HSE06 gives GaAgTe₂ (#14) a calculated band-gap energy of 1.30 eV. When GaAgTe2 (chalcopyrite, I-42d) is measured, the band gap is 1.31 eV (300 K, direct).
HSE06 predicts that a (110) slab of SnAg₄Sb (#123) (10.5 Å thin film) has a calculated band-gap energy of 0.00 eV.
HSE06 gives Ga₂IrSc (#11) a calculated band-gap energy of 0.00 eV.
LDA gives an atomically thin sheet of SnSSe (#186) (1-layer-thick film) a calculated band-gap energy of 0.87 eV. Measurements on SnSSe (alloy, P-3m1) find a band gap of 1.59 eV (nanostructure, diffuse reflectance).